We ran PET-OMat-S (machine-learned potential) on B2 Co1 Ni1 (space group P4/mmm, no. 123) and found that its volume is 7.8 Å³ per atom.
We ran GGA-PBEsol on ordered Hf0.25Zr0.375Ti0.375Si (space group Pmm2, no. 25) (P = 9 GPa) and found that its volume is 15.2 Å³ per atom.
We ran revTPSS on Si4 Ta1 Ti2 Zr1 (space group Pmm2, no. 25) (remark: doubtful) and found that its volume is 15.4 Å³ per atom.
Experiment gives Ni3Fe (Pm-3m) a volume of 11.14 Å³/atom (diffraction). We ran optB86b-vdW on L12 Ni3Fe (space group Pm-3m) and found that its volume is 10.8 Å³ per atom.
When Ge3 Sb2 Se3 Te3 (space group C2/m, no. 12) (+1.6% (001) biaxial strain) is calculated with MACE-MPA-0 (machine-learned potential), the volume is 28.3 Å³ per atom.
When ZrWC2 (space group P4/mmm) is calculated with DFT-LDA, the volume is 11.1 Å³ per atom.
We ran PET-OMat-S (machine-learned potential) on half-Heusler LiMgP and found that its volume is 18.0 Å³ per atom.
Measurements on In (I4/mmm) find a volume of 26.02 Å³/atom (diffraction). We ran r²SCAN on indium (space group P6_3/mmc, no. 194) and found that its volume is 26.0 Å³ per atom.
Experiment gives unstrained CaMg2Bi2 (P-3m1) a volume of 29.76 Å³/atom (diffraction). When CaMg2Bi2 (space group P-3m1) (-4.5% uniaxial strain along [11-20]) is calculated with GGA-PBEsol, the volume is 28.9 Å³ per atom.
We ran PBE+D3(BJ) on InB2N3 (space group P-6m2) and found that its volume is 11.6 Å³ per atom.
We ran PET-OMAD-S+D3(BJ) (machine-learned potential) on Pt1 S4 Zr1 (space group P2/c, no. 13) (P = 4 GPa) and found that its volume is 17.5 Å³ per atom.
When Ga1 O3 Sc1 (space group R3c, no. 161) (+1.6% axial strain in the [11-20] direction) is calculated with PET-OMAD-S (machine-learned potential), the volume is 10.6 Å³ per atom.